Computed values

HSE06@PBE gives MoSiSn (#153) (-3% (0001) biaxial strain, out-of-plane dimension fixed) a calculated E_gap of 0.6 eV. PBE0@PBE gives BaCaO₆Sn₂ (#123) (at the lattice parameters of BaPbSn₂O₆) a calculated E_gap of 2.9 eV. PBE0@PBE gives AlNbN2Br2 (Pm) (-0.5% biaxial strain in the (100) plane) a calculated E_gap of 3.0 eV. HSE06+D3(BJ) gives nantokite (copper(I) chloride) a calculated E_gap of 2.3 eV. In the lab, CuCl (F-43m) shows a band gap of 3.4 eV. PBE predicts that Lu₄MgPd₂Zn (#166) (+2.4% (0001) biaxial strain, out-of-plane dimension fixed) has a calculated E_gap of 0.0 eV. r²SCAN predicts that MnO₆Sr₂V (#25) (at the lattice parameters of Ba₂MnVO₆) has a calculated E_gap of 0.0 eV. HSE06@PBE predicts that NbO₈TaY₂ (#3) has a calculated E_gap of 5.6 eV. PBE gives W4SeS7 (Cm) (-1.2% biaxial strain in the (100) plane) a calculated E_gap of 0.9 eV. r²SCAN gives Al4NPAs2 (Cm) a calculated E_gap of 0.4 eV. LDA predicts that AlB₅N₆ (#146) has a calculated E_gap of 5.2 eV. PBEsol gives AuFeTe₂ (#8) (+3% axial strain in the [100] direction) a calculated E_gap of 0.0 eV. HSE06@PBE gives BGaP₂ (#156) ((0001) plane strained biaxially by +1%) a calculated E_gap of 1.1 eV. rSCAN gives TeI₂ (tellurium diiodide) (#136) a calculated E_gap of 0.9 eV. PBE gives TaTiCN (P3m1) a calculated E_gap of 0.0 eV. RPBE predicts that Mo₂PtRh (#25) ((100) plane strained biaxially by -0.8%) has a calculated E_gap of 0.0 eV. GW (G₀W₀@PBE) predicts that wurtzite gallium arsenide (#186) has a calculated E_gap of 1.2 eV. When GaAs (sphalerite, F-43m) is measured, the band gap is 1.42 eV (298 K). PBE predicts that Pt5B4 (P63/mmc) has a calculated E_gap of 0.0 eV. r²SCAN gives LaOCl (lanthanum oxychloride) (#129) a calculated E_gap of 4.8 eV. PBEsol gives Al₃Ga₄N₇ (#160) a calculated E_gap of 2.3 eV. r²SCAN+D3(BJ) predicts that MoSeS (molybdenum sulfide selenide) (#164) (-1% axial strain in the [112̄0] direction) has a calculated E_gap of 0.7 eV. When MoSeS (P3m1) is measured, the optical gap is 1.68 eV (film, 1 layer, photoluminescence). PBEsol gives Al₂CdGa₂MgO₈ (#44) (-2% axial strain in the [100] direction) a calculated E_gap of 2.7 eV. r²SCAN gives Ga3P2Sb (P3m1) (-2% biaxial strain in the (0001) plane) a calculated E_gap of 0.2 eV. In the lab, Ga3P2Sb (alloy, F-43m) shows a band gap of 1.7 eV (film, spectroscopic ellipsometry). rev-vdW-DF2 gives a 2D sheet of HfS₂ (hafnium disulfide) a calculated E_gap of 1.3 eV. PBE+D3(BJ) predicts that CaClF (#194) (+2% (112̄0) biaxial strain, out-of-plane dimension fixed) has a calculated E_gap of 5.6 eV.